Formula, Symmetry, experiment, Functional, Volume [Å³/atom]
PtCu2Zn3 intermetallic, "P4/mmm, No. 123", -, PET-MAD-S 1.6 (machine-learned potential), 13.1
AgZnAsO4, "I-4, No. 82", -, MACE-MPA-0 (machine-learned potential), 15.7
In3GaPSb3, "Amm2, No. 38", -, SCAN+rVV10, 30.5
BaMgAg2 intermetallic, "R-3m, No. 166", -, HSE06 hybrid DFT, 29.3
InBiCl6, P312, -, HSE06+D3, 30.6
rubidium mercury indium selenide RbHg2InSe4, "I222, No. 23", -, vdW-DF3-opt2, 31.5
AgCaSbO4, "I-4, No. 82", -, DFT (PBEsol), 19.2
RbBaAgVSe4, "I-4, No. 82", -, PET-OMat-S (machine-learned potential), 31.0
barium copper aluminum silicide BaCuAlSi2, "I-4m2, No. 119", -, r2SCAN meta-GGA, 19.9
potassium silver oxide KAgO, "P4/nmm, No. 129", KAgO (I-4m2): volume = 22.20 Å³/atom (diffraction), OFR2, 16.8
ordered Hf0.25Ti0.75, "P4/mmm, No. 123", -, HSE06 hybrid DFT, 18.7
TaCo2In intermetallic, "Fm-3m, No. 225", -, HSE06 hybrid DFT, 14.7
MgInAlSeS3, P1, -, r2SCAN meta-GGA, 24.9
Pd6Au2CdAg3, I4mm, -, r²SCAN+rVV10, 15.9
Fr2NbSeBr5, "I4mm, No. 107", -, DFT (PBEsol), 34.7
HgCd3S2Te2, "P3m1, No. 156", -, SevenNet-l3i5 (machine-learned potential), 31.3
TaZr2TiN4, Pmm2, -, MS2, 11.0
Rb2LiTcO4, I-4, -, r²SCAN+D3(BJ), 16.3
Hg4Zn2SeTe5, "Cm, No. 8", -, HSE06 hybrid DFT, 32.1
sodium tin arsenide NaSnAs, "P63mc, No. 186", -, rev-vdW-DF2, 27.5
Hf2TiV3In2C2, "Fmmm, No. 69", -, HSE06 hybrid DFT, 15.1
beryllium mercury cadmium selenide BeHgCdSe3, "Imm2, No. 44", -, PET-OMat-S (machine-learned potential), 25.4
Cs2SnCl2I2, I4/mmm, -, DFT (PBEsol), 41.2
lithium thallium zirconium fluoride LiTlZrF6, "P312, No. 149", -, MACE-MPA-0 (machine-learned potential), 18.4